First-principles data

The neutral S vacancy in wurtzstannite Cu₂CdGeS₄ (S-rich limit) was studied in HSE06, where its defect formation enthalpy ΔHf equals 2.05 eV. TlI (space group No. 225) was studied in HSE06, where its calculated smallest valence-to-conduction band separation at the same k-point equals 2.61 eV and its calculated band-gap energy (incl. SOC) equals 2.24 eV. Measurements on TlI (Cmcm) find a band gap of 2.87 eV (single crystal, 2 K, polarised reflectance) and a band gap of 2.8 eV. A H interstitial defect in Fe₅Al (space group No. 12) was studied in r2SCAN, where its binding energy of an extra hydrogen atom to the host lattice equals -0.05 eV, its effective volume of one added hydrogen atom equals 3.0 Å3, its M_tot(host cell + one H atom) − M_tot(host cell) equals 0.10 Bohr magnetons and its drop in the cell's total magnetization with one H atom added equals -0.10 Bohr magnetons. Zr₆Cr₇ (space group No. 166) was studied in PBEsol, where its crystallographic density Dx equals 7.34 g/cm^3, its decomposition energy (negative if stable) equals 91 meV/atom and its density of states at the Fermi level equals 1.07 per eV per atom. Within r2SCAN, the (111) surface of LiCa4B3N6 (space group Im-3m) (remark: perhaps lowered by a distortion) is found to have a surface energy per unit area of 1.41 J m-2. Within r2SCAN, NdPt₂AlSi (space group No. 129) is found to have a shear modulus G of 41 GPa and a Young's modulus (Y) of 112 GPa. Within r2SCAN, a (0001)-oriented surface of MgZrO₃ (space group No. 148) is found to have an E_vac − E_VBM of 6.13 eV. Hf₃TcIn₂ (space group No. 123) was studied in r2SCAN, where its area-weighted mean surface energy from the Wulff construction equals 1.55 J m-2, its percentage of total facet area from the dominant form in the equilibrium morphology equals 37 %, its flatness of the equilibrium crystal shape equals 1.21, its degree of elongation of the equilibrium particle shape equals 1, its sphericity of the equilibrium crystal shape equals 0.94 and its E_f of a 5 nm nanoparticle equals -0.099 eV per atom. Cu2HgSiTe2S2 (space group C2) was studied in r2SCAN, where its crystallographic density Dx equals 6.02 g/cm^3, its decomposition energy (negative if stable) equals 77 meV/atom and its atomisation energy per atom equals 3.20 eV per atom. Within r2SCAN, W₂B₃ (space group No. 44) is found to have a crystallographic density Dx of 13.70 g/cm^3, a decomposition energy (negative if stable) of 73 meV/atom, an atomisation energy per atom of 7.20 eV per atom and a density of states at the Fermi level of 0.25 per eV per atom. CuIn₃Al₈Sb₁₂ (space group No. 1) was studied in r2SCAN+rVV10, where its shear modulus G equals 18 GPa and its Young's modulus (Y) equals 48 GPa. The neutral Te vacancy in stannite Cu₂CdSnTe₄ was studied in r2SCAN+rVV10, where its ΔM_tot per vacancy equals 0.00 Bohr magnetons. Within r2SCAN+rVV10, against HSE06's band edges, Na substituting for Cd in Mg₂Cd₃Se₅ (space group No. 119) is found to have an ionization energy of the deepest defect level, measured from the nearer band edge of 0.56 eV and an EA − EV of the dopant of 0.56 eV. Within r2SCAN+U+rVV10, antipovite (Cu₅O₂(PO₄)₂) is found to have a shear modulus G of 48 GPa and a Young's modulus (Y) of 123 GPa. Within HSE06+TS (on r2SCAN+rVV10's structures), CrO(PO4) (space group P4/n) (scheme: MBD-FI, parts: layers) is found to have an E_exf (HSE06+TS) of 26.63 meV/Å². Ag₂CdGeTe₃Se (space group No. 1) was studied in r2SCAN+rVV10, where its bulk elastic modulus equals 42 GPa.